First-principles data

compound; symmetry; case; method; remark; result; experimental value
Zr2AuZn; P4/mmm; -; PBEsol; -; density of states within about 0.4 eV of the Fermi level 0.942 states/eV per atom; -
W4CoCuAl10; P4/mmm; rhenium at the tungsten position (next to 8 Al and 4 Cu), 25% Re doping; HSE06; -; "density of states within about 0.4 eV of the Fermi level 0.116 states/eV per atom; spin polarisation near the Fermi level -0.62 %; net spin moment of the cell 3.035 μB; largest spin moment on one atom 2.010 μB"; -
CaRhGa3; I4mm; Si substituting for Ga (8-fold site), 1 in 15; LDA; -; density of states within about 0.4 eV of the Fermi level 0.479 states/eV per atom; -
VFe2S4; Cm; -; r2SCAN; doubtful: a missing or small moment may come from starting with too little spin, or none; "density of states within about 0.4 eV of the Fermi level 0.543 states/eV per atom; energy of mixing from V3S4 and Fe3S4 in the C2/m structure 44.72 meV/atom"; -
ZrMn4In; F-43m; hafnium at the zirconium position, 1 out of 4; HSE06; -; "density of states within about 0.4 eV of the Fermi level 0.418 states/eV per atom; spin polarisation near the Fermi level -35.09 %; net spin moment of the cell 58.73 μB; largest spin moment on one atom 4.164 μB"; -
LaPo; Fm-3m; neutral polonium-site vacancy, supercell size: 32 atoms; rev-vdW-DF2; -; density of states within about 0.4 eV of the Fermi level 0.697 states/eV per atom; -
BaInP; P4/nmm; neutral barium-site vacancy, supercell size: 24 atoms; PBEsol; -; density of states within about 0.4 eV of the Fermi level 0.501 states/eV per atom; -
Cu3Au-type Pt3Sn; -; -; r2SCAN+SOC; -; density of states within about 0.4 eV of the Fermi level 0.331 states/eV per atom; -
Hf4Co7Ge6; Im-3m; Ni substituting for Ge, 1 in 12; HSE06; -; density of states within about 0.4 eV of the Fermi level 0.141 states/eV per atom; -
Ca3Pd8Au; R3m; copper at the gold position, 1 out of 4; r2SCAN+SOC; -; density of states within about 0.4 eV of the Fermi level 0.517 states/eV per atom; -
V2CrCo; P4/mmm; -; r2SCAN; doubtful; "density of states within about 0.4 eV of the Fermi level 0.765 states/eV per atom; spin polarisation near the Fermi level 64.07 %; largest spin moment on one atom 1.257 μB"; -
Sr3NiAl3Ge2; P31m; -; r2SCAN+SOC; -; density of states within about 0.4 eV of the Fermi level 0.422 states/eV per atom; -
Sc2ZnAl3; Pmm2; -; r2SCAN+rVV10; -; density of states within about 0.4 eV of the Fermi level 0.449 states/eV per atom; -
IrSn; P-3m1; molybdenum at the tin position, 1 out of 18; r2SCAN+rVV10; -; density of states within about 0.4 eV of the Fermi level 0.398 states/eV per atom; -
TaB; Fm-3m; -; HSE06; -; density of states within about 0.4 eV of the Fermi level 0.143 states/eV per atom; -
BaSr3Au2O; Immm; -; PBEsol; -; density of states within about 0.4 eV of the Fermi level 0.591 states/eV per atom; -
Mn2AlB2 MAB phase; -; -; r2SCAN; -; "density of states within about 0.4 eV of the Fermi level 0.402 states/eV per atom; spin polarisation near the Fermi level 36.74 %; largest spin moment on one atom 0.512 μB"; ordered moment = 0.71 μB (for Mn, 1.6 K, neutron powder diffraction)
Ir2Al3; P-3m1; neutral Al-on-Ir antisite, 45-atom cell; PBEsol; -; density of states within about 0.4 eV of the Fermi level 0.459 states/eV per atom; -
FePdNi2N; P4/mmm; C substituting for N, 1 in 6; LDA; -; "density of states within about 0.4 eV of the Fermi level 1.044 states/eV per atom; spin polarisation near the Fermi level -37.78 %; net spin moment of the cell 22.29 μB; largest spin moment on one atom 2.662 μB"; -
CrNiP; P-62m; neutral phosphorus-site vacancy (3-fold site), supercell size: 27 atoms; HSE06; -; "density of states within about 0.4 eV of the Fermi level 0.280 states/eV per atom; spin polarisation near the Fermi level 27.50 %; net spin moment of the cell 28.55 μB; largest spin moment on one atom 3.289 μB"; -
AuBi2As; R3m; tin at the bismuth position (site 1 of 2), 12.5% Sn doping; r2SCAN+SOC; -; density of states within about 0.4 eV of the Fermi level 0.435 states/eV per atom; -
HfTaCN; P3m1; -; mTASK; -; density of states within about 0.4 eV of the Fermi level 0.158 states/eV per atom; -
Cu3Al; P63/mmc; neutral interstitial hydrogen atom, supercell size: 24 atoms; TPSS; -; density of states within about 0.4 eV of the Fermi level 0.286 states/eV per atom; -
Ca2Au4AgAl3; C222; copper at the gold position (site 2 of 3), 1 out of 12; vdW-DF2; -; density of states within about 0.4 eV of the Fermi level 0.420 states/eV per atom; -
TaNi9Sb2; P4/mmm; tungsten at the tantalum position, 1 out of 4; PBEsol; -; density of states within about 0.4 eV of the Fermi level 0.725 states/eV per atom; -
NiAs-type AlP; P63/mmc; nitrogen at the phosphorus position, 1 out of 24; vdW-DF3-opt2; doubtful; density of states within about 0.4 eV of the Fermi level 0.202 states/eV per atom; -
FePt3; P4/mmm; tin at the iron position, 1 out of 8; PBEsol; -; "density of states within about 0.4 eV of the Fermi level 0.885 states/eV per atom; spin polarisation near the Fermi level -3.82 %; net spin moment of the cell 4.683 μB; largest spin moment on one atom 3.327 μB"; -
Zr6PdSn2; P31m; neutral tin-site vacancy, supercell size: 27 atoms; HSE06; -; density of states within about 0.4 eV of the Fermi level 0.740 states/eV per atom; -
V2S3; P-1; bromine at the sulfur position (site 2 of 3), 1 out of 18; r2SCAN; -; "density of states within about 0.4 eV of the Fermi level 0.450 states/eV per atom; spin polarisation near the Fermi level 93.19 %; net spin moment of the cell 25 μB; largest spin moment on one atom 2.046 μB"; -
La2Zn3AlGe4; P-4m2; -; MVS; doubtful; density of states within about 0.4 eV of the Fermi level 0.286 states/eV per atom; -
Hf3ZrC3N; Cm; O substituting for N (next to 3 Hf and 3 Zr), 1 in 6; r2SCAN; -; density of states within about 0.4 eV of the Fermi level 0.169 states/eV per atom; -
ZrRhAl5; P4/mmm; zinc at the aluminum position (12-fold site), 2.5% Zn doping; PBEsol; -; density of states within about 0.4 eV of the Fermi level 0.312 states/eV per atom; -